First-principles data

Compound  Symmetry  System  measured  Method  Remark  Volume [Å³ per atom]
BaAgAlF6  #149  at 3 gigapascals  -  PET-MAD-S 1.6 (machine-learned potential)  -  15.4
Au2HgSiSeTe3  #1  -  -  GGA-PBEsol  -  28.6
Lu2O  #164  -  -  GGA-PBEsol  -  18.0
ZrIrGa5  #123  (001) biaxial strain, ε = -2%  -  GGA-PBEsol  -  16.4
Ba4AsTe2Br  I4/mmm  -  -  PET-OMAD-S+D3(BJ) (machine-learned potential)  -  38.1
hafnium(IV) silicate (HfSiO4)  #216  ε_[110] = +2.4%, uniaxial  unstrained HfSiO4 (I41/amd): volume 10.73 Å³/atom (diffraction)  GGA-PBEsol  -  23.1
YFe2GeP  #107  ε_[110] = -2.4%, uniaxial  -  MACE-MPA-0 (machine-learned potential)  -  14.6
SrCrO2  #123  -  -  PET-OMat-S (machine-learned potential)  not the ground state  14.4
CdPb4S3Se2  #139  -  -  PET-OMAD-S (machine-learned potential)  -  25.8
CaGe2S3  #139  -  -  PET-OMAD-S (machine-learned potential)  -  20.3
AgInAl2O4  #187  -  -  MACE-MPA-0 (machine-learned potential)  -  12.0
BaRuPF  P4/nmm  +1% uniaxial strain along [100]  -  GGA-PBEsol  -  19.0